Computed values

1. monoclinic ordered GeS0.5Se0.5 in No. 11, freestanding sheet, 1-layer slab: HSE06@PBE CBM depth below vacuum 3.1 eV
2. triclinic Al2GaPAs2 in No. 1: PET-MAD-S 1.6 (machine-learned potential) mean atomic volume 22 A^3/atom
3. δ-WN in P-6m2, (11-20) surface, 5.7 Å film: DFT (r2SCAN) electron work function 4.6 eV [expt.: WN (phase not stated): work function = 5 eV (capacitor top electrode material)]
4. orthorhombic TiWTa4Al18 in No. 65: DFT (r2SCAN) DOS within ~0.4 eV of E_F 0.187 states/eV per atom
5. Zr3CN2 in P-3m1, Ta substituting for Zr (next to 6 N), 8.33% Ta: DFT (PBEsol) DOS within ~0.4 eV of E_F 0.300 states/eV per atom
6. Hf3Zr2N5 in C2/m, neutral Zr vacancy, 30-atom cell: DFT (PBEsol) DOS within ~0.4 eV of E_F 0.259 states/eV per atom
7. orthorhombic WSSe in No. 44: MACE-MPA-0+D3(BJ) (machine-learned potential) mean atomic volume 19 A^3/atom
8. rutile (TiO2), (1 1 0) slab, 6.5 Å thick: PBE+U ionisation energy 7.3 eV [expt.: ionisation energy = 8.2 eV ((110) face)]
9. (11-20) hexagonal YAuGe surface in No. 186, 9.0 Å thick: DFT (PBE) CBM depth below vacuum 3.9 eV
10. monoclinic Hf2TiSnS8 in No. 8: PET-MAD-S 1.6+D3(BJ) (machine-learned potential) Voigt–Reuss–Hill shear modulus 23.17 GPa, Young's modulus (Voigt–Reuss–Hill average) 57.38 GPa, Poisson's ratio ν_H in the Hill approximation 0.238
11. rhombohedral Cs4HfZrI12 in No. 166: DFT (r2SCAN) theoretical VBM–CBM gap 2.1 eV
12. trigonal Ti5TaAl2C4 in No. 156: SevenNet-0 (machine-learned potential) bulk modulus B_0 163 GPa
13. (0 0 1) rutile MoO2 surface, 6.7 Å thick: DFT-LDA DOS within ~0.2 eV of E_F 0.236 states/eV per atom
14. rhombohedral BaTiO3 in No. 160, neutral V_Ba, in-plane strain: -1.6% biaxial, plane: (0001), cell size: 35 atoms, μ_i = μ_i(pure element): DFT (PBE) formation energy E_f 8.3 eV
15. tetragonal W5Mo2 in No. 139: TPSS DOS within ~0.4 eV of E_F 0.510 states/eV per atom
16. FeCl2 in P42/mnm, (100) surface, 8.9 Å film: DFT (PBE) (remark: not the ground state) electron work function 5.7 eV
17. triclinic MnReS4 in No. 2, freestanding sheet, N = 2 layers: DFT-LDA (remark: doubtful) theoretical lowest direct band-gap energy E_dir 0.860 eV
18. TaTiC2 in P4/mmm: DFT (r2SCAN) theoretical VBM–CBM gap 0.0 eV
19. orthorhombic ordered WSe1.5Te0.5 in No. 31, freestanding sheet, 1-layer slab: rev-vdW-DF2 (remark: doubtful) CBM depth below vacuum 3.5 eV
20. trigonal MoSeTe in No. 164, freestanding sheet, 1-layer slab: rev-vdW-DF2 ΔH_f -0.4 eV/atom
21. (1 0 0) tetragonal TiMoN surface in No. 119, 4.2 Å thick: DFT-LDA DOS within ~0.2 eV of E_F 0.744 states/eV per atom
22. rhombohedral Nb3MoS8 in No. 160, freestanding sheet, 1-layer slab: PBE+D3(BJ) cleavage energy E_cl 0.6 J m-2
23. MgPbO2 in P4/nmm, (100) surface, 8.0 Å film: AM05 (remark: doubtful: the run may have ended in a false, metastable or unconverged electronic or spin state) theoretical lowest direct band-gap energy E_dir 1.676 eV
24. alpha′-CoFe, neutral V_Co, supercell of 32 atoms, under iron-rich conditions: DFT (PBE) formation energy E_f 1.4 eV